Computed values

orthorhombic CaCl2 [Pnnm, orthorhombic] by AM05 → calculated band gap E_g 5.32 eV; vs expt.: band gap 10.5 eV (single crystal, XPS and quantum yield)
SbO2 [Pna21, orthorhombic] by r2SCANh → calculated band gap E_g 3.38 eV; vs expt.: band gap 3.26 eV (powder, UV-vis absorption at room temperature)
Bi12TiO20 [I23, cubic], at the r2SCAN geometry by DD-r2SCANH with spin-orbit coupling → calculated band gap E_g 3.70 eV; vs expt.: band gap 3.1 eV (sillenite, single crystal)
NaGe3P3 [Pmc21] by HSEsol → calculated band gap E_g 1.75 eV; vs expt.: optical gap 2.06 eV (at an unstated temperature, by diffuse reflectance)
cubic perovskite KMnF3 by r2SCAN0 → calculated band gap E_g 6.40 eV
BaGa2Ge2O8 [P21/c] by PBEsol → calculated band gap E_g 3.39 eV
ilmenite FeTiO3 [R-3, rhombohedral], at the r2SCAN+U geometry by r2SCAN0 → calculated band gap E_g 3.47 eV
BiVO2(SeO3)2 [P21/c, monoclinic], at the r2SCAN geometry by mTASK → calculated band gap E_g 2.96 eV
AgNbO3 [Pbcm, orthorhombic], at the r2SCAN geometry by HSE06 with spin-orbit coupling → calculated band gap E_g 3.12 eV; vs expt.: band gap 2.8 eV (polycrystal, UV-vis absorption)
BaGd2ZnO5 [Pnma, orthorhombic] by r2SCAN0 → calculated band gap E_g 5.66 eV
diamond-cubic Ge [Fd-3m, cubic], at the r2SCAN geometry by DD-r2SCANH with spin-orbit coupling → calculated band gap E_g 0.52 eV
Nowotny chimney-ladder Mn15Si26 by vdW-DF3-opt2 → calculated band gap E_g 0.00 eV; vs expt.: band gap 0.7 eV (single crystal, thermal gap, extrapolated to 0 K, corrected for MnSi precipitates, resistivity vs temperature)
Cs2Hg3I8 [Cm, monoclinic] by HSEsol → calculated band gap E_g 2.67 eV
α-NaVO3 [C2/c] by RPBE → calculated band gap E_g 3.22 eV; vs expt.: band gap 3.1 eV (powder, 295 K, diffuse reflectance)
Na2CdSnS4 [C2] by revPBE → calculated band gap E_g 1.99 eV
monoclinic SrCrO4, at the r2SCAN geometry by LAK → calculated band gap E_g 3.22 eV; vs expt.: band gap 2.44 eV
AsSeI [P21/c, monoclinic] by B3LYP (remark: it relaxed far from the starting structure) → calculated band gap E_g 3.27 eV
Na2O [Fm-3m, cubic] by B3LYP → calculated band gap E_g 3.86 eV
antiferroelectric orthorhombic NaNbO3 [Pbcm, orthorhombic] by HSE06 → calculated band gap E_g 3.90 eV; vs expt.: band gap 3.26 eV
rhombohedral B4C by LDA → calculated band gap E_g 1.46 eV; vs expt.: band gap 2.1 eV (rhombohedral, 298 K, listed as direct)
rhombohedral perovskite CsGeCl3, using the r2SCAN-rVV10 relaxed structure by mBJ → calculated band gap E_g 2.35 eV
ThO2 [Fm-3m] by optB86b-vdW → calculated band gap E_g 4.44 eV; vs expt.: band gap 5.5 eV (approximate)
Cu12Sb4S13 tetrahedrite by revPBE+D3 → calculated band gap E_g 0.00 eV
BeTe [F-43m, cubic], at the r2SCAN geometry by G₀W₀@r2SCAN → calculated band gap E_g 3.26 eV; vs expt.: band gap 2.8 eV
scheelite-type PbWO4, at the r2SCAN geometry by G₀W₀@r2SCAN → calculated band gap E_g 5.09 eV; vs expt.: band gap 3.9 eV (scheelite)
Ga4SnSe7 [Pc, monoclinic], using the r2SCAN-rVV10 relaxed structure by r2SCANh → calculated band gap E_g 2.69 eV; vs expt.: band gap 2.55 eV (monoclinic, single crystal)
orthorhombic K2SO4 by r²SCAN → calculated band gap E_g 6.29 eV
ZrSiO4 [I41/amd, tetragonal], at the r2SCAN geometry by GLLB-SC → calculated band gap E_g 8.11 eV; vs expt.: band gap 6.5 eV (body-centred tetragonal, approximate experimental value)
LiZnN [F-43m, cubic] by optB88-vdW → calculated band gap E_g 0.63 eV; vs expt.: band gap 1.91 eV (at an unstated temperature)
defect chalcopyrite ZnGa2Se4 [I-4, tetragonal] by optB86b-vdW → calculated band gap E_g 1.36 eV; vs expt.: band gap 2.2 eV (defect chalcopyrite, 298 K, approximate)
delafossite AgInO2 [R-3m, rhombohedral], at the r2SCAN geometry by HSE06 with spin-orbit coupling → calculated band gap E_g 1.61 eV; vs expt.: band gap 1.92 eV (α, delafossite)
YCd4O(BO3)3 [Cm, monoclinic], at the r2SCAN geometry by r2SCANh → calculated band gap E_g 3.52 eV